Simulation summary

BLYP run on zinc-blende SiGe (F-43m), +1% biaxial strain in the (001) plane finished: volume = 23.4 Å³/atom
DFT-LDA run on half-Heusler NiTiSi finished: volume = 13.6 Å³/atom [experiment: NiTiSi (Pnma): volume = 13.19 Å³/atom (diffraction)]
HSE run on tetragonal ordered Ge0.75Si0.25 (#115), +4.5% [001] uniaxial strain finished: computed direct band gap = 1.199 eV
GGA-PBEsol run on AlAs finished: K_0 = 72 GPa [experiment: bulk modulus = 77 GPa (zincblende)]
GGA-PBEsol run on 3C-SiC, +1% [110] uniaxial strain finished: K_0 = 216 GPa [experiment: unstrained SiC (zinc-blende (B3, 3C), F-43m): bulk modulus = 228 GPa (powder, 300 K, in situ synchrotron XRD)]
r²SCAN run on tetragonal AgLi (#129), 2/2 SL finished: density of states N(E) averaged over approximately E_F ± 0.4 eV = 0.284 states/eV per atom, direction-averaged ω_p = 6.429 eV, unscreened plasma energy in the basal plane = 6.699 eV, unscreened plasma frequency along c = 5.853 eV, ⟨ρλ⟩ (orientational average) = 11.98 10⁻¹⁶ Ω m², in-plane ρλ product = 11.05 10⁻¹⁶ Ω m²
EAM (force field) run on purple plague (Al2Au) finished: c11 = 48.80 GPa, c12 = 72.59 GPa, c44 = -35.83 GPa
PET-OMAD-S (machine-learned potential) run on cubic BaF2 (#225), external pressure of 5 GPa finished: average κ_L at 300 K = 13.45 W/(m K), mean κ_lat of the monoisotopic crystal at T = 300 K = 13.52 W/(m K) [experiment: BaF2 (Fm-3m) at ambient pressure: thermal conductivity = 0.109 W/(cm K) (single crystal, 305 K)]
PET-OMAD-S (machine-learned potential) run on tetragonal WB (remark: without LO-TO splitting) finished: highest Γ-point phonon frequency = 631 cm-1
PET-MAD-S 1.6 (machine-learned potential) run on GaAs finished: volume = 22.8 Å³/atom [experiment: volume = 22.59 Å³/atom (diffraction)]
optB88-vdW run on B2 AlRu (#221), +2.4% (001) biaxial strain, out-of-plane dimension fixed finished: in-plane ρλ product = 5.940 10⁻¹⁶ Ω m², ρλ figure of merit for c-axis transport = 5.582 10⁻¹⁶ Ω m², average of the two in-plane principal stresses (tension taken as positive) = 9.775 GPa
optB88-vdW run on ScInN2 (P-4m2) finished: hole effective mass m_h* harmonically averaged over directions = 1.097 mₑ
PET-OMAD-S (machine-learned potential) run on tetragonal ordered Zn0.5Hg0.5S (#115) finished: G_VRH = 23.43 GPa, VRH-averaged elastic modulus E = 62.99 GPa, highest Gamma-point phonon wavenumber of the calculated cell = 297.4 cm-1, formation energy referenced to the F-43m phases of ZnS and HgS = 16.41 meV per atom, ν (Hill average) = 0.344, polycrystalline P-wave velocity = 3.981 km/s
GGA-PBEsol run on WMoC (P3m1) finished: ⟨ρλ⟩ (orientational average) = 7.710 10⁻¹⁶ Ω m², in-plane ρλ product = 8.801 10⁻¹⁶ Ω m², ρλ figure of merit for c-axis transport = 6.178 10⁻¹⁶ Ω m², ν (Hill average) = 0.277, polycrystalline P-wave velocity = 6.376 km/s, polycrystalline shear wave velocity = 3.542 km/s
AM05 run on cubic LaLi3 (#221) finished: enthalpy of formation = 0.30 eV/atom
GGA-PBEsol run on MgZnSSe (P3m1), at 6 GPa finished: relative volume variation = -8.067 %
r²SCAN run on cubic Mo2NbW (#225) finished: ⟨ρλ⟩ (orientational average) = 7.418 10⁻¹⁶ Ω m², ν (Hill average) = 0.308, polycrystalline P-wave velocity = 5.861 km/s, polycrystalline shear wave velocity = 3.087 km/s, Debye temperature derived from elastic moduli = 406.4 K
GGA-PBE run on rhombohedral LuY2B6 (#166) finished: K_0 = 169 GPa
GGA-PBEsol run on rhombohedral ordered In0.5Al0.5N (#160) (remark: without LO-TO splitting) finished: highest Γ-point phonon frequency = 716 cm-1
LDA (VWN) run on cubic ZnCd2Ge (#216) finished: computed bandgap = 0.00 eV
TASK run on AgNCO (R3m) (remark: doubtful) finished: hole effective mass m_h* harmonically averaged over directions = 1.336 mₑ
vdW-DF-cx run on orthorhombic GaIn2N3 (#71), with the lattice vectors of Sc2GaN3 (remark: doubtful) finished: hole effective mass m_h* harmonically averaged over directions = 0.422 mₑ
GGA-PBEsol run on AlTi2N MAX phase finished: density of states N(E) averaged over approximately E_F ± 0.2 eV = 0.462 states/eV per atom
PET-OMAD-S (machine-learned potential) run on GaAlBP3 (P3m1) (remark: without LO-TO splitting) finished: highest Γ-point phonon frequency = 702 cm-1
PET-OMat-S (machine-learned potential) run on tetragonal Ti3Ag (#139) finished: volume = 17.1 Å³/atom [experiment: Ti3Ag (P4/mmm): volume = 17.31 Å³/atom (diffraction)]
GFN1-xTB (tight binding) run on tetragonal ordered AlP0.5As0.5 (#115), +2% equibiaxial strain in (001) finished: energy relative to the unstrained structure = 4.715 meV per atom, average of the two in-plane principal stresses (tension taken as positive) = 1.708 GPa
PET-OMAD-S (machine-learned potential) run on CaPb3Se4 (Pm-3m) finished: G_VRH = 23.74 GPa, VRH-averaged elastic modulus E = 61.11 GPa, highest Gamma-point phonon wavenumber of the calculated cell = 141.4 cm-1, formation energy referenced to the Fm-3m phases of CaSe and PbSe = 6.998 meV per atom, ν (Hill average) = 0.287, polycrystalline P-wave velocity = 3.301 km/s
rev-vdW-DF2 run on orthorhombic ordered Si0.5Ge0.25Sn0.25 (#25), +0.75% equibiaxial strain in (001) finished: volume = 25.1 Å³/atom
r²SCAN run on AlB2-type YB2 (#191), +1.5% (10-10) biaxial strain, out-of-plane dimension fixed finished: density of states N(E) averaged over approximately E_F ± 0.2 eV = 0.295 states/eV per atom, average Fermi velocity = 6.444 10⁵ m/s, energy relative to the unstrained structure = 7.249 meV per atom, average of the two in-plane principal stresses (tension taken as positive) = 6.154 GPa
AM05 run on Ag (Fm-3m), at 1.5 GPa finished: volume = 16.4 Å³/atom [experiment: Ag (Fm-3m) at ambient pressure: volume = 16.87 Å³/atom (diffraction)]
HSE run on rhombohedral CuLaS2 (#166) finished: computed direct band gap = 3.674 eV
DFT-LDA run on body-centered cubic Li finished: density of states N(E) averaged over approximately E_F ± 0.2 eV = 0.475 states/eV per atom, average Fermi velocity = 8.249 10⁵ m/s, direction-averaged ω_p = 6.857 eV, ⟨ρλ⟩ (orientational average) = 8.947 10⁻¹⁶ Ω m² [experiment: plasma energy = 6.4 eV (by fitting optical data)]